First-principles data

We ran DFT (r2SCAN) on Sr2Al3Sn in R-3m and found that its V/N is 24.7 Å^3/atom.

We ran r2SCAN+U on YCrUO6 in P-31c and found that its V/N is 13.2 Å^3/atom.

We ran r2SCAN+U on Mn3V2O8 in I-4 and found that its V/N is 12.3 Å^3/atom. Measurements on Mn3V2O8 (Cmce) find a volume of 11.99 Å³/atom (diffraction).

We ran r2SCAN+rVV10 on NaSrHoBr₆ in P3̄1c, #163 and found that its V/N is 33.1 Å^3/atom.

When LiMn₅CoP₄ in Amm2, #38 is calculated with DFT (r2SCAN), the V/N is 12.4 Å^3/atom.

We ran r2SCAN+rVV10 on Sr₂P₇I in P2₁3, #198 and found that its V/N is 24.6 Å^3/atom.

When MgIr₃Si₇ in R3̄c, #167 is calculated with DFT (r2SCAN), the V/N is 14.8 Å^3/atom. Measurements on it find a volume of 14.82 Å³/atom (294 K, diffraction).

When CuMg30CrO32 in P4/mmm is calculated with r2SCAN+U, the V/N is 9.3 Å^3/atom.

We ran DFT (r2SCAN) on Sr₂Ag₃ZnAl₄ in P4̄m2, #115 and found that its V/N is 21.7 Å^3/atom.

We ran r2SCAN+rVV10 on Th₂NBr₃ in C2/m, #12 and found that its V/N is 27.3 Å^3/atom.

When C₁₁H₁₀N₄O₃ in P1̄, #2 is calculated with r2SCAN+rVV10, the V/N is 9.2 Å^3/atom.

When Ca₂Ni₂In in Immm, #71 is calculated with DFT (r2SCAN), the V/N is 20.8 Å^3/atom.